r2SCAN gives Nb5Al2C3 in R-3m, rhombohedral a root-mean-square Fermi velocity of 4.43 10⁵ m/s, a plasma frequency along a of 3.94 eV, a plasma frequency along b of 3.94 eV and a plasma frequency along c of 1.27 eV.
AMSET, without screening, in r2SCAN with spin-orbit coupling predicts that Al2GeS in I-42d, tetragonal (temperature: 600, carriers: holes, doping: 19) has a mobility of holes at 600 K by AMSET of 17 cm²/(V s), a Seebeck coefficient with 10¹⁹ holes per cm³ at 600 K by AMSET of 529 μV/K and a peak power factor with holes at 600 K by AMSET of 34.7 μW/(cm K²).
HSE06 predicts that MgFeO4 in P2/c, monoclinic has a computed band gap of 1.60 eV.
r2SCAN predicts that C54-titanium disilicide (spin-orbit: if heavy) has a phonon-limited resistivity at 300 K along the best direction in r2SCAN, with any correction for spin-orbit coupling of 10.32 μΩ cm, a ratio of the highest to the lowest resistivity by direction in r2SCAN, with any correction for spin-orbit coupling of 1.13, a phonon-limited resistivity at 77 K by Ziman's formula in r2SCAN, with any correction for spin-orbit coupling of 0.73 μΩ cm, a rise of the phonon-limited resistivity with temperature at 300 K in r2SCAN, with any correction for spin-orbit coupling of 0.424 % per K, a Drude lifetime of the electrons at 300 K of 15.5 fs and a plasma energy in r2SCAN of 5.32 eV. When it is measured, the plasma energy is 4.2 eV (Drude fit to optical constants).
r2SCAN, of the electrons alone, at long wavelengths gives rhombohedral lanthanum gallate a birefringence of 0.055 and a refractive index of 2.155.
r2SCAN predicts that TiPt2Cu in I4/mmm, tetragonal has a net moment of 0.00 μB/atom.
r2SCAN predicts that Sc5NbN4 in C2/m, monoclinic has a density of 4.54 g/cm³, an energy above competing phases of 176 meV/atom, a cohesive energy of 6.16 eV/atom and a states at Fermi level of 0.28 per eV per atom.
PBEsol, with HSE06's band energies gives Zn2SeS in P-4m2, tetragonal an acoustic phonons' share of the electrons' resistance, to the nearest 5% of 0.00 %, a momentum relaxation time of electrons of 53 fs, an electron mobility from full matrix elements, along the best axis of 520 cm²/(V s), a size of the Seebeck coefficient with 10¹⁸ electrons per cm³, by that model of 230 μV/K, an electrons' density-of-states mass on HSE06's bands of 0.17 mₑ and an acoustic phonons' share of the holes' resistance, to the nearest 5% of 5 %.